crystal	space group	case	theory	remark	result	measured
W2B (ditungsten boride)	I4/mcm	(101) surface, 5.4-Å-thick slab	DFT-PBE	-	near-Fermi-level density of states (DOS, window half-width ≈ 0.2 eV) 0.741 states/eV per atom	-
Zn4SnGeSi2O12	R3	-	rigid-ion Morse (force field)	-	incompressibility 146 GPa	-
thortveitite-type magnesium pyroarsenate	-	P substituting for As (P_As), 1/6 substitution	DFT-PBE	doubtful	energy of substitution -3.71 eV	-
ordered Sc0.5In0.5N	-	(11-20)-oriented film, ≈8-Å-thick layer, film plane {110} in the underlying cubic frame, outermost N exchanged for Sb	DFT-HSE06	-	calculated E_g 0.00 eV	-
tetragonal Mn2As	P4/nmm	(001) surface, 19.0 Å film	DFT-PBE	-	net magnetization 1.71 μB per atom	-
TlInS2-II	R-3m	-	HSE06@PBE	-	calculated E_g^dir 1.647 eV	TlInS2 (monoclinic layered, C2/c): smallest direct gap = 2.28 eV (300 K, optical measurements)
NbWS2Se2	P-6m2	Br substituting for S (Br_S), 1/8 substitution	DFT (LDA)	-	near-Fermi-level density of states (DOS, window half-width ≈ 0.4 eV) 0.449 states/eV per atom	-
TiMoN	Imma	(110) surface, 5.9-Å-thick slab	DFT-PBEsol	-	near-Fermi-level density of states (DOS, window half-width ≈ 0.2 eV) 0.802 states/eV per atom	-
CuZn2ScS4	I-42m	-	PET-OMat-S+D3(BJ) (machine-learned potential)	-	atomic volume 19.9 A^3/atom	-
TlGaSeTe	R3m	two-dimensional (2D) nanosheet, number of layers: 3	PBE+D3(BJ)	-	cleavage energy E_cl 0.33 J/m^2	-
ordered Mg0.75Zn0.25S	R-3m	(11-20) surface, 7.3-Å-thick slab	DFT-PBEsol	-	surface energy γ 0.83 J/m^2	-
wurtzite magnesium oxide	P63mc	(10-10) surface, 14.3-Å-thick slab	DFT-HSE06	-	calculated E_g 4.38 eV	bulk MgO (Fm-3m): band gap = 7.7 eV (approximate)